Within DFT-PBEsol, L12 Pd₃V (remark: not the ground state) is found to have a N(E) within ~0.4 eV of E_F of 1.001 states/eV per atom, a DOS spin polarization near E_F of 76.00 %, a Voigt–Reuss–Hill shear modulus of 98.21 GPa, a Young's modulus (Voigt–Reuss–Hill average) of 255.3 GPa, an elastic constant C11 of 301.0 GPa and an elastic constant C12 of 168.0 GPa. Experimentally, Pd3V (I4/mmm) has a shear modulus of 75.5 GPa (ultrasonic sound velocities at 10 MHz).
Within DFT-PBEsol, GePdSi₂Sr (C2, monoclinic) is found to have a N(E) within ~0.4 eV of E_F of 0.323 states/eV per atom and a mixing energy relative to SrPdSi₃ and SrPdGe₃ in the I4mm structure of 12.02 meV per atom.
The neutral point defect Cᵢ in CrTiV₄ (C2/m, monoclinic) (simulation box of 24 atoms) was studied in DFT-HSE06, where its N(E) within ~0.4 eV of E_F equals 0.948 states/eV per atom.
Within DFT-r2SCAN, MoCo2 (P63/mmc) is found to have a N(E) within ~0.4 eV of E_F of 1.449 states/eV per atom, a Voigt–Reuss–Hill shear modulus of 138.8 GPa, a Young's modulus (Voigt–Reuss–Hill average) of 359.7 GPa, an elastic constant C11 of 512.7 GPa, an elastic constant C12 of 196.7 GPa and an elastic constant C13 of 175.3 GPa.
The point defect Mn_Ge in A15 GeV₃ (substituted fraction x = 1/8) was studied in DFT-PBEsol, where its N(E) within ~0.4 eV of E_F equals 1.161 states/eV per atom.
ScPtPd2 (P4/mmm) was studied in r2SCAN+SOC, where its N(E) within ~0.4 eV of E_F equals 0.668 states/eV per atom.
The neutral point defect Vac_Se in S₂SeY₃ (P3̄m1, trigonal) (simulation box of 24 atoms) was studied in rev-vdW-DF2, where its N(E) within ~0.4 eV of E_F equals 0.502 states/eV per atom.
Within r2SCAN+SOC, AgCu₂I₄ (I4̄, tetragonal) is found to have a N(E) within ~0.4 eV of E_F of 0.681 states/eV per atom.
Within DFT-r2SCAN, the neutral point defect La_Al in AlLa₂Ru₂ (Immm, orthorhombic) (simulation box of 35 atoms) is found to have a N(E) within ~0.4 eV of E_F of 0.614 states/eV per atom.
Within DFT-PBEsol, SmNi2Ge2 (I4/mmm) is found to have a N(E) within ~0.4 eV of E_F of 2.140 states/eV per atom, a DOS spin polarization near E_F of 64.74 % and a largest atomic spin magnetic moment of 5.513 Bohr magnetons.
corundum-type Ti2O3 (R-3c) was studied in SCAN+rVV10, where its N(E) within ~0.4 eV of E_F equals 0.524 states/eV per atom.
Within DFT-PBEsol, the point defect Pt_Ge (site 2 of 2) in GePd₂ (P31m, trigonal) (substituted fraction x = 1/9) (remark: doubtful: it relaxed to a cell whose proportions differ from the given one's by over 8%) is found to have a N(E) within ~0.4 eV of E_F of 0.406 states/eV per atom.